Computed values

According to PW91, L12 Ni3Fe in Pm-3m has an average volume per atom of 11.1 Å3/atom. When Ni3Fe (Pm-3m) is measured, the volume is 11.14 Å³/atom (diffraction).

At the EAM (force field) level, L10 AgAu (uniaxial strain ∥ [100]: +2%) shows a strain energy of 2.071 meV/atom and a uniaxial stress (tension positive) of 1.876 GPa.

At the r2SCAN+D3(BJ) level, SiH in No. 164 (remark: doubtful) shows a c of 4.943 Å. Measurements on it find a = 3.83, c = 5.4 Å (diffraction).

According to PBE+D3(BJ), lanthanum arsenate (LaAsO4) in No. 141 (at a pressure of 16 GPa) has a calculated band gap of 4.10 eV.

According to LAK, TaNbNi2Al4 in No. 8 (at a pressure of 5 GPa) has an electronic DOS in a window of about ±0.2 eV centered on the Fermi energy of 0.704 states/eV per atom.

At the PET-MAD-S 1.6 (machine-learned potential) level, Hf2ZrTiN4 in No. 8 (biaxial ε_∥ = -1.5%, (001) plane) shows an average volume per atom of 11.1 Å3/atom.

At the optB86b-vdW level, ZnAl in No. 65 shows an electronic DOS in a window of about ±0.2 eV centered on the Fermi energy of 0.372 states/eV per atom and an average Fermi velocity of 13.29 10⁵ m/s.

At the GGA-PBE level, HfTi3O8 in No. 65 shows an average volume per atom of 11.2 Å3/atom.

According to GGA-PBE, CdS in P3121 has an E_form of -0.52 eV/atom. Experimentally, CdS (α, wurtzite, P63mc) has a formation enthalpy of -34.5 kcal/mol, or -0.748 eV/atom (298 K).

At the PET-MAD-S 1.6+D3(BJ) (machine-learned potential) level, Bi4AsTe4Cl in No. 12 (biaxial ε_∥ = -1%, (100) plane) shows a strain energy of 1.240 meV/atom and an average of the two in-plane principal stresses (tension taken as positive) of -0.618 GPa.

At the MACE-MPA-0 (machine-learned potential) level, Ba6SiGeO10 in No. 121 (biaxial ε_∥ = -1%, (110) plane) shows a strain energy of 1.498 meV/atom and an average of the two in-plane principal stresses (tension taken as positive) of -1.366 GPa.

At the RPBE level, L12 LiAu3 shows a calculated band gap of 0.00 eV.

According to r²SCAN, CoV2RuO6 in R3 (remark: doubtful) has an average volume per atom of 9.9 Å3/atom.

At the GGA-PBEsol level, Ni6GeSi in P4/mmm (-3.6% biaxial strain in the (001) plane) (remark: doubtful) shows an electronic DOS in a window of about ±0.2 eV centered on the Fermi energy of 0.400 states/eV per atom and a strain energy of 32.34 meV/atom.

At the r²SCAN level, a 2D form of indium monotelluride (InTe) (in the InSe lattice) shows a valence band maximum below the vacuum level of 5.27 eV.

At the HSEsol level, GaIn3N4 in No. 156 shows a calculated lowest direct bandgap of 0.788 eV.

At the GGA-PBEsol level, Nb4CN3 in No. 164 shows an electronic DOS in a window of about ±0.2 eV centered on the Fermi energy of 0.361 states/eV per atom.

At the rev-vdW-DF2 level, Ge2Al2Te5 in No. 164 (remark: doubtful) shows an electronic DOS in a window of about ±0.2 eV centered on the Fermi energy of 0.116 states/eV per atom.

At the MS2 level, CoNi3Si8 in No. 221 (remark: doubtful) shows an electronic DOS in a window of about ±0.4 eV centered on the Fermi energy of 0.151 states/eV per atom.

At the GGA-PBE level, hexagonal Pd2Ge shows an electronic DOS in a window of about ±0.2 eV centered on the Fermi energy of 0.233 states/eV per atom.

At the GGA-PBEsol level, FeGaO3 in R32 (remark: not the ground state) shows a net magnetic moment μ of 0.97 μB/atom. In experiments on FeGaO3 (orthorhombic Pc2_1n, Pna21), the saturation moment per atom is 0.09 μB (ceramic, 5 K, vibrating sample magnetometry).

At the GGA-PBE level, Hf3NbN4 in No. 166 (biaxial ε_∥ = -3%, (0001) plane) shows a lattice constant a of 3.096 Å, a c of 32.05 Å, a crystallographic density D_x of 12.82 g cm⁻³, an average distance from each atom to its closest neighbor of 2.221 Å, a d_min(N–first shell) of 2.204 Å and a longest N–neighbour distance in the first coordination sphere of 2.250 Å.

According to GGA-PBEsol, AlRhCo2 in No. 10 (in the IrRhCo2 lattice) has a net magnetic moment μ of 0.88 μB/atom.

At the revPBE level, B2 rhodium aluminide in No. 221 shows a compression modulus of 188 GPa.